Calculated properties

Within GW (G0W0@PBE), B1 aluminum nitride is found to have a calculated band gap of 6.09 eV. When AlN (wurtzite, P63mc) is measured, the band gap is 6.23 eV. Within HSE06@PBE, SnWO5 [I4mm, no. 107] is found to have a calculated band gap of 3.87 eV. CdZnTe2 [R3m] was studied in vdW-DF-cx+U, where its calculated band gap equals 0.84 eV. Within PBE0@PBE, AgBiI4 [Imma] (+4.5% shear strain between [100] and [001]) is found to have a calculated band gap of 2.68 eV. Measurements on unstrained AgBiI4 (rudorffite, hexagonal setting, R-3m) find a band gap of 1.72 eV (powder, UV-vis diffuse reflectance).